First-principles data

## triclinic C11H16N6O6 (P-1, triclinic)
r2SCAN+rVV10 results
volume: 8.9 Å³ per atom

## FeNi3Zn2 (P4/mmm)
DFT-r2SCAN results
volume: 11.5 Å³ per atom

## BaCuO2 (P3121)
r2SCAN+U results
volume: 16.5 Å³ per atom

## trigonal La2Au4SnSb (P-3m1, trigonal)
DFT-r2SCAN results
volume: 24.2 Å³ per atom

## tetragonal Ca4PtAg3 (P4/mmm, tetragonal)
DFT-r2SCAN results
volume: 23.9 Å³ per atom

## tetragonal Pt5InGa (P4/mmm, tetragonal)
DFT-r2SCAN results
volume: 16.4 Å³ per atom

## rhombohedral CaRh2RuO6 (R3, rhombohedral)
DFT-r2SCAN results
volume: 11.4 Å³ per atom

## orthorhombic Sr5Pt2Ag2 (Cmce, orthorhombic)
DFT-r2SCAN results
volume: 30.6 Å³ per atom

## rhombohedral K4Tm3ScSe8 (R-3m, rhombohedral)
r2SCAN+rVV10 results
volume: 27.1 Å³ per atom

## CsAgBe2Cl6 (C2/c)
r2SCAN+rVV10 results
volume: 27.4 Å³ per atom

## tetragonal Gd2MgO2Se2 (P42/nmc, tetragonal)
DFT-r2SCAN results
volume: 19.9 Å³ per atom

## orthorhombic Y4Ni3Sn (Pmm2, orthorhombic)
DFT-r2SCAN results
volume: 22.1 Å³ per atom

## monoclinic CoRuAs4 (P2/m, monoclinic)
DFT-r2SCAN results
volume: 16.1 Å³ per atom

## tetragonal ScZrSn (P4/nmm, tetragonal)
DFT-r2SCAN results
volume: 23.8 Å³ per atom

## tetragonal Hf2Zn (I4/mcm, tetragonal)
DFT-r2SCAN results
volume: 19.2 Å³ per atom

## La2CuIn (Fm-3m)
DFT-r2SCAN results
volume: 28.4 Å³ per atom

## rhombohedral SrCaSeS (R3m, rhombohedral)
r2SCAN+rVV10 results
volume: 26.5 Å³ per atom

## tetragonal HfZr3Pd2 (P4mm, tetragonal)
DFT-r2SCAN results
volume: 19.8 Å³ per atom

## orthorhombic Na2SeO4 (Cmcm, orthorhombic)
DFT-r2SCAN results
volume: 13.7 Å³ per atom
expt.: Na2SeO4 (Fddd): volume = 13.94 Å³/atom (diffraction)

## Ta6NbRu3 (P21/m)
DFT-r2SCAN results
volume: 16.5 Å³ per atom

## K6Au2ICl3 (C2/m)
r2SCAN+rVV10 results
volume: 34.0 Å³ per atom

## monoclinic RbK3Zn2Sn2 (Pm, monoclinic)
DFT-r2SCAN results
volume: 36.5 Å³ per atom

## orthorhombic TaCrAl (Imma, orthorhombic)
DFT-r2SCAN results
volume: 15.1 Å³ per atom

## trigonal CsHgCl3 (P32, trigonal)
r2SCAN+rVV10 results
volume: 30.8 Å³ per atom
expt.: CsHgCl3 (P21/c): volume = 31.11 Å³/atom (diffraction)

## rhombohedral CaZr3Rh4 (R-3m, rhombohedral)
DFT-r2SCAN results
volume: 18.3 Å³ per atom

## triclinic C14H15N5S (P-1, triclinic)
r2SCAN+rVV10 results
volume: 9.3 Å³ per atom

## Ca5YMg4 (Pmmm)
DFT-r2SCAN results
volume: 32.7 Å³ per atom

## cubic UGa3 (Pm-3m, cubic)
DFT-r2SCAN results
volume: 19.3 Å³ per atom
expt.: volume = 19.16 Å³/atom (diffraction)

## tetragonal BaPdZn2Ga (P4/mmm, tetragonal)
DFT-r2SCAN results
volume: 23.3 Å³ per atom

## YMg3Ag2 (C2/m)
DFT-r2SCAN results
volume: 22.5 Å³ per atom

## tetragonal Fe2IrPt9 (P4/mmm, tetragonal)
DFT-r2SCAN results
volume: 14.8 Å³ per atom

## orthorhombic Y2GeAs (Cmcm, orthorhombic)
DFT-r2SCAN results
volume: 23.9 Å³ per atom